[SCAN+rVV10] orthorhombic Ag3PSe4 (Pmn2_1), Cr(Ag) (site 2 of 2), on 1 of 12 sublattice sites (remark: doubtful: it includes the strain energy of another functional's geometry): energy of substitution = 0.13 eV
[DD-r²SCANH] wurtzite BP (P6_3mc), Ni(B), on 1 of 36 sublattice sites (remark: doubtful): net spin magnetic moment per cell = 1 Bohr magnetons, maximum local spin moment = 0.369 Bohr magnetons
[r2SCAN meta-GGA] trigonal Mg3AuAg2 (P-3m1), Va(Mg) (q = 0) (next to 7 Ag and 1 Au), calculated in a cell of 36 atoms: mean radial displacement of the defect's first coordination shell (positive outward) = -0.257 Å, largest displacement of a host atom = 0.451 Å
[HSE06 hybrid DFT] wolframite-type ScTaO4 (P2/c), (110) surface, 3.7 Å film: E_surf = 1.13 J m⁻²
[DFT (PBEsol)] orthorhombic YAgZrS4 (Imma), Br(S) (next to 1 Ag, 2 Y and 1 Zr), on 1 of 16 sublattice sites: energy of substitution = -0.06 eV
[HSE06 hybrid DFT] orthorhombic GeS2(010) slab (Fdd2), 20.7 Å thick layer: E_surf = 0.25 J m⁻²
[DFT (PBEsol)] tetragonal La5AgSn2 (I4/mmm), La(Sn) (q = 0), calculated in a cell of 32 atoms: DOS within ~0.4 eV of EF = 1.138 states/eV per atom
[HISS] super-Cmcm InSb, Cu(In) (site 2 of 2), on 1 of 12 sublattice sites: DOS within ~0.4 eV of EF = 0.290 states/eV per atom
[HSE06 hybrid DFT] orthorhombic YbBr2(010) slab (Pnnm), 16.9 Å thick layer: E_surf = 0.23 J m⁻²
[mBEEF] tetragonal EuBi2O4Cl (P4/mmm), Br(Cl), on 1 of 4 sublattice sites (remark: doubtful: it includes the strain energy of another functional's geometry): energy of substitution = 0.39 eV
[BEEF-vdW] monoclinic PbSnS2 (P2_1/c), atomically thin sheet, 2 monolayers: electron affinity χ = 3.26 eV
[DFT-LDA] rhombohedral Sc2SiSe(11-20) slab (R-3m), 11.3 Å thick layer (remark: doubtful: it includes the strain energy of another functional's geometry): E_surf = 1.50 J m⁻²
[r2SCAN meta-GGA] Heusler MnFe2Si, Zn(Mn), 25% Zn doping: DOS within ~0.4 eV of EF = 0.565 states/eV per atom, spin polarization near the Fermi level = 82.24 %, net spin magnetic moment per cell = 7.002 Bohr magnetons, maximum local spin moment = 2.657 Bohr magnetons
[AM05] cubic perovskite BaZrO3: calculated width of the largest electronic gap close to EF = 3.144 eV, calculated HOMO-LUMO energy gap ΔEHL = 3.144 eV [lab value: band gap 4.8 eV (cubic perovskite, powder, UV-visible spectroscopy)]
[DFT (PBEsol)] rhombohedral Ca2Mg3Ga (R-3m), Ga(Mg) (q = 0), calculated in a cell of 24 atoms: DOS within ~0.4 eV of EF = 0.595 states/eV per atom
[r²SCAN+D3(BJ)] monoclinic TaW3S3Se5 (Pm), Va(S) (q = 0) (site 1 of 3), supercell size: 24 atoms, reference: pure elements: energy of formation = 3.47 eV
[r2SCAN meta-GGA] rhombohedral ordered Cs0.75Rb0.25ScS2 (R3m): electron band mass = 0.66 m_e
[HSE06 hybrid DFT] monoclinic Pd5Au (C2/m), Va(Pd) (q = 0) (site 3 of 3), calculated in a cell of 36 atoms: DOS within ~0.4 eV of EF = 1.117 states/eV per atom
[r²SCAN+D3(BJ)] Ga8Se3S5 (P1): a = 3.645 Å, cell parameter along the b axis = 6.311 Å, cell length c = 16.20 Å
[r2SCAN meta-GGA] Cu2CdSiSe2Te2 (C2), Sb substituting for Si, 1 in 5: a = 8.468 Å, cell parameter along the b axis = 11.49 Å, cell length c = 5.980 Å, avg. dopant–NN distance (4 neighbors) = 2.759 Å, relative change in mean atomic volume = 2.287 %
[r2SCAN meta-GGA] tetragonal VTaO4 (I-4m2), Va(O) (q = 0) (next to 1 Ta and 2 V), calculated in a cell of 30 atoms: mean radial displacement of the defect's first coordination shell (positive outward) = 0.232 Å, largest displacement of a host atom = 0.270 Å
[r²SCANh] monoclinic KLaGeS4 (P2_1), Ge(S) (q = 0) (site 4 of 4), calculated in a cell of 28 atoms: calculated HOMO-LUMO energy gap ΔEHL = 1.232 eV
[HSE06 hybrid DFT] tetragonal Ag4TeO5(001) slab (I4/m), 5.9 Å thick layer (remark: doubtful: this k-mesh is coarse for a metal): electron affinity χ = 4.71 eV
[vdW-DF] cubic IrO2 (Pa-3), As(O), on 1 of 16 sublattice sites (remark: doubtful: it includes the strain energy of another functional's geometry): energy of substitution = 3.81 eV